First-principles data

Experimentally, As2SnZn (I-42d) has a volume of 25.04 Å³/atom (diffraction). Within PET-OMat-S (machine-learned potential), As₂SnZn in P4̄m2 is found to have a volume of 26 Å3/atom.
Experiment gives O2Ti (anatase, I41/amd) a band gap of 3.2 eV. fluorite O₂Ti in Fm3̄m was studied in DFT (PBE), where its calculated electronic band gap equals 1.2 eV.
Within DFT (PBE), C₆Co₂₀Nb₃ in Fm3̄m is found to have a unit-cell edge length a of 10.45 Å.
ordered In₀.₅Ga₀.₅N in P4̄m2 was studied in DFT (PBEsol), where its unit-cell edge length a equals 3.336 Å, its c equals 4.784 Å, its density equals 6.628 g/cm3, its mean nearest-neighbour distance equals 2.014 Å, its minimum distance from Ga to its nearest neighbors equals 1.972 Å and its first-shell Ga bond distance (max.) equals 1.972 Å.
Within GLLB-SC, O₆SnSr₂Ti in I4/m (under an applied pressure of 2 GPa) is found to have a calculated direct band gap of 5.121 eV.
W6MoN7 in P-6m2 (+2% biaxial strain in the (11-20) plane) was studied in DFT (PBEsol), where its lattice strain Δd/d0 of the (112̄0) planes equals -1.325 %.
Ba₃Nb₂O₉Sr in P3̄m1 (+1.5% isotropic strain within the (0001) plane) was studied in DFT (PBE), where its unit-cell edge length a equals 6.097 Å, its c equals 7.623 Å, its density equals 5.612 g/cm3, its mean nearest-neighbour distance equals 2.194 Å, its minimum distance from Sr to its nearest neighbors equals 2.430 Å and its first-shell Sr bond distance (max.) equals 2.430 Å.
Sc2LuAlO6 in P-6m2 was studied in DFT (PBEsol), where its volume equals 12 Å3/atom.
Within MACE-MPA-0 (machine-learned potential), O₆RuSr₂Ti in P4/mmm is found to have a volume of 12 Å3/atom.
Within EAM (force field), PdPt₄ in R3̄m is found to have a C44 of 56.51 GPa.
CdHgSTe in P3m1 (+2% isotropic strain within the (0001) plane) was studied in DFT (PBEsol), where its lowest optical-branch frequency at the BZ center (negative for an imaginary mode) equals 23.47 1/cm.
Within DFT (PBEsol), CsKMgSe₂ in P4̄m2 (under an applied pressure of 3 GPa) is found to have a volume of 30 Å3/atom.
Within DFT-LDA, GeSSe in P3m1 (remark: doubtful: it includes the strain energy of another functional's geometry) is found to have an enthalpy of formation of -0.2 eV atom⁻¹.
ClH₂LiO in Cmcm (+0.75% isotropic strain within the (100) plane) was studied in r2SCAN meta-GGA, where its lowest optical-branch frequency at the BZ center (negative for an imaginary mode) equals 92.61 1/cm.
Within DFT (PBE), O₆SnSr₂Zr in I4/m (-2% isotropic strain within the (110) plane) is found to have a calculated direct band gap of 3.855 eV.
BaHfO₆SrTi in P4/nmm was studied in DFT (PBEsol), where its volume equals 13 Å3/atom.